Formula & Symmetry & Case & Method & Remark & Result & expt. \\
\hline
CaMgNH & I4_1md & - & PET-OMAD-S+D3(BJ) (machine-learned potential) & - & V/N 13 Å³/atom & - \\
Hf3VO8 & P-4m2 & - & r²SCAN & - & computed energy band gap 0.0 eV & - \\
MnFePtNi & Pmmm & [100] axis strained uniaxially by +1.5% & TPSS & - & magnetization M 1.8 μB/atom & - \\
orthorhombic tantalum(V) nitride & - & (001) plane strained biaxially by +1.6%, remaining dimensions unchanged & GGA-PBE & - & mean nearest-neighbour distance 2.033 Å; d_min(N–first shell) 1.980 Å; d_max from N to its first coordination shell 2.305 Å & - \\
AgCuCoSn & F-43m & under 7.5 GPa pressure & GGA-PBEsol & - & DOS within ~0.2 eV of E_F 0.696 states/eV per atom; average Fermi velocity 4.778 10⁵ m/s & - \\
SiC & Imm2 & -4.5% biaxial strain in the (001) plane & GFN1-xTB (tight binding) & - & energy difference ΔE with respect to the unstrained lattice 48.66 meV/atom; mean in-plane stress (negative in compression) -15.49 GPa & - \\
HfMoN2 & P-6 & - & GGA-PBEsol & - & V/N 11 Å³/atom & - \\
rubidium aluminate & Fd-3m & (001) plane strained biaxially by +2.4%, remaining dimensions unchanged & GGA-PBEsol & - & energy difference ΔE with respect to the unstrained lattice 10.75 meV/atom; mean in-plane stress (negative in compression) 4.423 GPa & - \\
barium tin oxide & Imma & - & vdW-DF2 & - & V/N 16 Å³/atom & BaSnO3 (Pm-3m): volume = 13.87 Å³/atom (diffraction) \\
Pb2F2ClBr & P4mm & [100] axis strained uniaxially by +1.5% & GGA-PBE & - & V/N 22 Å³/atom & - \\
ordered Ga0.5Al0.5N & P3m1 & [1-100] axis strained uniaxially by +2% & AM05 & - & hole effective mass (harmonic mean over directions) 0.592 m_0 & - \\
ordered W0.25Mo0.75Se0.5Te1.5 & P3m1 & (0001) plane strained biaxially by +2.4%, remaining dimensions unchanged & r2SCAN+rVV10 & doubtful: the gap is so narrow that the bands may be crossed or inverted & computed smallest valence-to-conduction band gap at the same k-point 0.179 eV & - \\
ordered PbS0.25Se0.5Te0.25 & P3m1 & - & PET-OMAD-S (machine-learned potential) & - & C44 9.43 GPa; Voigt-Reuss-Hill Poisson ratio ν_VRH 0.371; longitudinal wave speed c_L in a polycrystal 2.704 km/s; shear sound speed (polycrystalline) 1.223 km/s; elastic Debye temperature θ_D 124.3 K & - \\
TeMoS6 & P4/mmm & - & GGA-PBE & - & DOS within ~0.2 eV of E_F 0.646 states/eV per atom & - \\
Hf2Zr2CN2 & R3m & (0001)-plane biaxial strain: +0.75% & GGA-PBE & - & V/N 14 Å³/atom & - \\
trigonal GST-225 & - & - & GW (G0W0 from PBE) & - & computed smallest valence-to-conduction band gap at the same k-point 0.360 eV & optical gap = 0.5 eV (hexagonal) \\